| formula | space group | theory | result | experiment |
|---|---|---|---|---|
| AgGaB$_{4}$S$_{8}$ | #5 | r2SCAN meta-GGA | magnetization M 0.0 Bohr magnetons per atom | - |
| Li$_{2}$HfI$_{6}$ | #146 | r2SCAN+rVV10 | V/N 34 Å³ per atom | - |
| BeMnGeTe$_{4}$ | #82 | r2SCAN+rVV10 | formation energy -0.3 eV per atom | - |
| lanthanum dibromide (LaBr$_{2}$) | #139 | DFT (PBE) | V/N 35 Å³ per atom | LaBr2 (P63/mmc): volume 33.71 Å³/atom (diffraction) |
| BiIr2AsS2 | #4 | r2SCAN+rVV10 | magnetization M 0.0 Bohr magnetons per atom | - |
| Co$_{7}$Ge | #187 | r2SCAN meta-GGA | ρ 9.16 g cm⁻³; energy relative to the most stable decomposition products 63 meV/atom; cohesive energy (E$_{coh}$) 4.58 eV per atom; electronic DOS g(E$_{F}$) 0.86 per eV per atom | - |
| FeCo$_{2}$As | #225 | r2SCAN meta-GGA | V/N 12 Å³ per atom | - |
| SrBi$_{2}$S$_{4}$ | #62 | r2SCAN+rVV10 | calculated band gap 1.8 eV | - |